Computed values

| crystal | space group | system | measured | theory | remark | atomic volume [A^3/atom] |
|---|---|---|---|---|---|---|
| tetragonal Ag2CuRu | P4mm, tetragonal | - | - | GGA-PBEsol | - | 14 |
| tetragonal Ag2CuZn | P4mm, tetragonal | - | - | GGA-PBEsol | - | 15 |
| 3R-NbS2 | R3m | - | - | rVV10 | - | 20 |
| hexagonal Au3Pd | P6_3/mmc, hexagonal | - | - | MACE-MPA-0 (machine-learned potential) | - | 17 |
| rhombohedral Cd2Mg3SSe4 | R3m, rhombohedral | - | - | GGA-PBEsol | - | 26 |
| hexagonal AlS | P6_3/mmc, hexagonal | P = 3 GPa | - | rVV10 | - | 21 |
| tetragonal La2O2Se | I4/mmm, tetragonal | biaxial ε_∥ = +1%, (001) plane | unstrained La2O2Se (P-3m1): volume 20.44 Å³/atom (diffraction) | PET-OMat-S (machine-learned potential) | - | 21 |
| orthorhombic CoGe2Ir | Pmn2_1, orthorhombic | under uniaxial strain of +2% in the [010] direction | - | PET-MAD-S 1.6 (machine-learned potential) | - | 15 |
| orthorhombic CdHgMg2S2Se2 | Pmm2, orthorhombic | biaxial ε_∥ = -1.5%, (010) plane | - | GGA-PBEsol | - | 25 |
| monoclinic CrGaNb2O8 | C2/m, monoclinic | - | - | SevenNet-0 (machine-learned potential) | - | 13 |
| orthorhombic CuO3Sr2 | Immm, orthorhombic | under uniaxial strain of -2% in the [001] direction | unstrained CuO3Sr2 (Immm): volume 14.54 Å³/atom (diffraction) | r2SCAN meta-GGA | - | 14 |
| Mn3Ga | Fm-3m | - | - | HSE06 hybrid DFT | not the ground state | 17 |
| Nb3Ru4Mo | P4/mmm | - | - | GGA-PBEsol | - | 15 |
| Ti3GeO8 | P-4m2 | - | - | r²SCAN+D3(BJ)-ATM | - | 11 |
| triclinic GaInSe3TeZn | P1, triclinic | - | - | WC | - | 27 |
| tetragonal AcBLi2S4 | I-42m, tetragonal | - | - | r2SCAN meta-GGA | - | 19 |
| tetragonal Ga4N2PSb | P-4m2, tetragonal | - | - | r²SCAN+SOC | - | 17 |
| wolframite NiO4W | - | biaxial ε_∥ = -2%, (001) plane | unstrained NiO4W (P2/c): volume 10.65 Å³/atom (diffraction) | HSE06 hybrid DFT | not the ground state | 10 |
| SrMg3Pd2 | P6/mmm | - | - | r2SCAN meta-GGA | - | 22 |
| trigonal As4Ba3Cd2Hg2 | P-3m1, trigonal | - | - | r2SCAN meta-GGA | - | 29 |
| cubic CTi | - | under uniaxial strain of +1.5% in the [001] direction | unstrained CTi (Fm-3m): volume 10.13 Å³/atom (diffraction) | AM05 | - | 10 |
| orthorhombic C2NTi3 | Immm, orthorhombic | - | - | GGA-PBEsol | doubtful: it relaxed to a cell whose proportions differ from the given one's by over 8% | 10 |
| trigonal MoNbS3Se | P3m1, trigonal | under uniaxial strain of +1.5% in the [11-20] direction | - | SCAN+rVV10 | - | 20 |
| tetragonal GeSeSn4Te4 | I4mm, tetragonal | - | - | optB88-vdW | - | 33 |
| monoclinic HfO6Ti | Pm, monoclinic | - | - | rVV10 | - | 11 |
| orthorhombic LaO4Ta | - | biaxial ε_∥ = +3%, (100) plane | unstrained LaO4Ta (Cmc21): volume 13.61 Å³/atom (diffraction) | PET-MAD-S 1.6 (machine-learned potential) | - | 14 |
| Hg4SSe3 | Pmmm | - | - | r2SCAN meta-GGA | - | 23 |
| monoclinic Sc2SeSi | C2/m, monoclinic | - | - | HSEsol | - | 20 |
| rhombohedral SSe3Sn5Te | R3m, rhombohedral | under uniaxial strain of +1.5% in the [0001] direction | - | HSE06 hybrid DFT | - | 28 |
| rhombohedral BiGeSe3 | R-3, rhombohedral | - | - | DFT-LDA | - | 26 |
| orthorhombic BaBiCaPb | Pmmm, orthorhombic | - | - | r2SCAN meta-GGA | - | 35 |
| rhombohedral ClF6Na | R-3, rhombohedral | - | - | GGA-PBEsol | doubtful | 14 |